DFT results

We ran HSE06 on a neutral As vacancy in CaCuAs [P-6m2, hexagonal] (supercell of 24 atoms) and found that its D(E) averaged from about 0.4 eV below to about 0.4 eV above EF is 0.213 states/eV per atom.

We ran PBEsol on Y3RhPd2In2Sn [Amm2, orthorhombic] and found that its Debye temperature ΘD from the average sound velocity is 259.9 K.

We ran PBEsol on UPtIn [P-62m] and found that its V/N is 20.9 Å³/atom.

When HfPd2Cu [Pmmn, orthorhombic] is calculated with HSE06, the D(E) averaged from about 0.4 eV below to about 0.4 eV above EF is 0.325 states/eV per atom.

We ran PET-OMat-S (machine-learned potential) on Ni replacing Pd in La6Rh4Pd [I-42m, tetragonal] (1 out of 4) and found that its ΔE_sub is 0.91 eV.

We ran r2SCAN+SOC on the (311) facet of L12 AuCu3 [Pm-3m, cubic] (thickness t = 6.7 Å) and found that its D(E) averaged from about 0.2 eV below to about 0.2 eV above EF is 0.281 states/eV per atom.

Experimentally, undoped Sb2S3 (orthorhombic, Pnma) has a band gap of 1.72 eV (298 K, direct). When Ge replacing Sb (site 3 of 4) in antimony(III) sulfide [P-1, triclinic] (1 out of 16) is calculated with r2SCAN+rVV10 (remark: doubtful: a missing or small moment may come from starting with too little spin, or none), the computed largest eigenvalue gap in the neighborhood of the Fermi level is 1.829 eV and the computed E_LUMO − E_HOMO is 0.000 eV.

We ran rev-vdW-DF2 on Bi3Sb5O4S8 [Imm2, orthorhombic] (remark: doubtful: the gap is so narrow that the bands may be inverted) and found that its average electron effective mass is 0.26 m₀.

We ran HSE06 on Sr4TiRuO8 [Cmmm, orthorhombic] and found that its magnetization M is 0.14 μB/atom.

When Cd replacing Ag in silver aluminum diselenide [P-4m2, tetragonal] (1 out of 8) is calculated with LDA (remark: doubtful: it includes the strain energy of another functional's geometry), the ΔE_sub is 0.52 eV.

We ran r2SCAN on a neutral Au antisite on the Zr site (14-fold site) in Zr3AuC [Cmcm, orthorhombic] (30-atom cell, chemical potentials of the pure elements) and found that its E_f is 2.33 eV.

When Mo3B4 [Immm, orthorhombic] is calculated with LAK (remark: doubtful: it includes the strain energy of another functional's geometry), the ΔEf is -0.40 eV per atom.

We ran PBEsol+DMFT on the (110) facet of Co2ZnAl3 [P4/mmm, tetragonal] (thickness t = 8.1 Å) and found that its largest lasting magnetic moment of any d shell in the paramagnetic regime is 0.475 Bohr magnetons, its max. instantaneous d moment is 1.402 Bohr magnetons and its effective mass enhancement is 1.698.

When rutile VO2 [P42/mnm] is calculated with HSEsol, the D(E) averaged from about 0.4 eV below to about 0.4 eV above EF is 0.042 states/eV per atom, the spin polarization near the Fermi level is 99.76 % and the maximum site-projected spin moment is 0.884 Bohr magnetons.

When W substituting for In in Ni3In [P63/mmc] (1 in 6) is calculated with r2SCAN (remark: doubtful: the average over energy may be far from the value at the Fermi level itself, and can even change the other way), the D(E) averaged from about 0.4 eV below to about 0.4 eV above EF is 0.971 states/eV per atom.

We ran LDA on CdAt2 [R-3m, rhombohedral] and found that its bulk modulus B is 20 GPa.

In experiments on NaSbS2 (P-1), the volume is 23.95 Å³/atom (diffraction). We ran PBEsol on monoclinic NaSbS2 [C2/c] and found that its V/N is 23.0 Å³/atom.

When a neutral Ti vacancy in Ti2MnFe [Fm-3m, cubic] (32-atom cell, chemical potentials of the pure elements) is calculated with r2SCAN+rVV10 (remark: doubtful), the E_f is 3.50 eV.

We ran LDA on the (110) surface of YAl [Pm-3m] (10.1 Å film) and found that its D(E) averaged from about 0.2 eV below to about 0.2 eV above EF is 0.627 states/eV per atom.

We ran r2SCAN on a neutral Mo-on-Co antisite in TaMoRh3Co3 [P-6m2] (24-atom cell) and found that its mean radial displacement of the defect's first coordination shell (positive outward) is 0.042 Å and its maximum displacement of a host atom from its unrelaxed position is 0.117 Å.

We ran HSE06 on a neutral Hg antisite on the Cd site in Cd2HgS2Se [I-4m2, tetragonal] (30-atom cell, chemical potentials of the pure elements) (remark: doubtful: it includes the strain energy of another functional's geometry) and found that its E_f is 0.99 eV.

We ran TPSSh on Zn3Ga2Se6 [R3, rhombohedral] and found that its computed largest eigenvalue gap in the neighborhood of the Fermi level is 2.052 eV and its computed E_LUMO − E_HOMO is 2.052 eV.

When Ca2Pd6Sn [P-3m1, trigonal] is calculated with r2SCAN+D3(BJ)+SOC, the computed E_gap is 0.00 eV.

When Rb3NaAu2Bi2 [Pm] is calculated with PBEsol, the V/N is 35.2 Å³/atom.